Calculated properties

Calculations on AlAs (aluminum arsenide) (P42/mnm) with sX-LDA (remark: without LO-TO splitting) yield a highest-frequency Γ mode without LO–TO splitting of 393 cm-1. As measured, AlAs (zinc blende, F-43m) has a highest zone-centre phonon of 363 cm⁻¹ (Raman).

Calculations on H2HgNCl (Pmma) (-0.5% uniaxial strain along [010]) with r2SCAN+D3(BJ) yield a volume per atom of 15.0 Å3/atom.

Calculations on Cs2CuPbF6 (Fm-3m) (lattice fixed to that of Cs2AgPbF6) with r²SCAN yield a calculated band gap of 0.00 eV.

Calculations on B3NP2 (Imm2) with M11-L yield an electron effective mass m* of 0.36 m_e.

Calculations on Li4Mg2ZnCdAs4 (I-42m) with GGA-PBEsol yield a polycrystalline longitudinal sound velocity of 5.015 km/s, an aggregate shear-wave velocity VS of 3.037 km/s and a Debye temperature from elastic constants of 375.0 K.

With DFT-LDA, we obtain for stannite-type copper zinc tin sulfide (+2.25% [100] uniaxial strain) (remark: without LO-TO splitting) a highest-frequency Γ mode without LO–TO splitting of 347 cm-1. As measured, unstrained Cu2ZnSnS4 (I-4) has a highest zone-centre phonon of 352 cm⁻¹ (single crystal, polarised Raman scattering).

Calculations on MgCN2 (magnesium cyanamide) (R-3m) (under biaxial strain of +1% in the (0001) plane) with WC yield a calculated smallest direct gap of 4.428 eV.

Calculations on BaPtZn (P63/mmc) (+2% [11-20] uniaxial strain) with PET-OMat-S (machine-learned potential) yield a volume per atom of 27.0 Å3/atom.

Calculations on ThCr2Si2-type LaCo2P2 (I4/mmm) (at 6 GPa) with r2SCAN+SOC yield an electronic density of states near the Fermi level (within about 0.2 eV) of 0.558 states/eV per atom, a maximum spin magnetic moment on a single atom of 0.665 μB and a maximum magnitude of the site-projected orbital moment of 0.014 μB. In the lab, LaCo2P2 (I4/mmm) at ambient pressure shows an ordered moment of 0.46 μB (single crystal, for Co, 2 K, spontaneous magnetisation per Co).

Calculations on FeGa (Cmcm) with GGA-PBEsol (remark: not the ground state) yield a volume per atom of 12.5 Å3/atom. When FeGa (R-3m) is measured, the volume is 13.33 Å³/atom (diffraction).

With r²SCAN, we obtain for HfTaNbC3 (Imm2) (-1.5% [100] uniaxial strain) an electronic density of states near the Fermi level (within about 0.2 eV) of 0.285 states/eV per atom, an energy relative to the unstrained structure of 4.258 meV per atom and a uniaxial stress (+ tensile, − compressive) of -7.895 GPa.

With rVV10, we obtain for PbBi2S4 (R-3m) (lattice fixed to that of CaBi2S4) a softest optical mode frequency at q = 0 (negative if unstable) of 34.28 cm-1.